Calculated properties

formula; symmetry; case; expt.; method; remark; computed band gap [eV]
triclinic AgAl₂CuS₃Te; P1, no. 1; P1 ordered phase, 50% dissimilar pairs; -; SCAN0; -; 2.53
CuInSe2; C2/m; P2/m order with 50% unlike pairs; CuInSe2 (chalcopyrite, I-42d): band gap 1.0 eV (298 K); vdW-DF-C09; -; 0.00
CdSnZn2Te4; I-4; -0.75% biaxial strain in the (001) plane; -; DFT-HSE06; -; 0.93
Y2CAt2; P-3m1; on the lattice of In2CAt2; -; HSE06+D3(BJ); -; 0.42
Pb3ZnSTe3; R3m; -; -; DFT-HSE06; -; 1.41
trigonal ordered SnS₀.₈Se₁.₂; P3m1, no. 156; -; SnS0.8Se1.2 (alloy, P-3m1): optical gap 1.53 eV (300 K, piezoreflectance); HSE06+D3(BJ); -; 1.19
TiWCSi; R3m; -2.4% biaxial strain in the (0001) plane; -; DFT-HSE06; -; 0.00
X2-Y2SiO5; C2/c; -; optical gap 6.69 eV (8 K); DFT-r2SCAN; -; 5.44
orthorhombic AgBaBiPdSb; Pma2, no. 28; P = 6 GPa; -; DFT (LDA); -; 0.00
Hf3TiO8; R-3m; at 4 GPa; -; TM; -; 2.11
hexagonal AuGa₃Ge₂Sc₃; P6̄2m, no. 189; at the lattice parameters of Sc₃NiGa₃Ge₂; -; HSE12s; -; 0.00
C2I4O2Pt2; C2/c; -; -; r2SCAN0; -; 3.56
Na6CrFeSi2C2O14; Pm; +1.5% shear strain between [010] and [100]; -; DFT-HSE06; not the ground state; 3.67
rock-salt gallium telluride; Fm3̄m, no. 225; under uniaxial strain of -0.75% in the [001] direction; unstrained GaTe (phase not stated): band gap 1.65 eV (direct); DFT (LDA); -; 0.00
rhombohedral COTe; R3m, no. 160; under uniaxial strain of +2% in the [112̄0] direction; -; r2SCAN+D3(BJ); -; 3.10
orthorhombic AlGaS₃; Pmm2, no. 25; -; -; HSE03; -; 2.68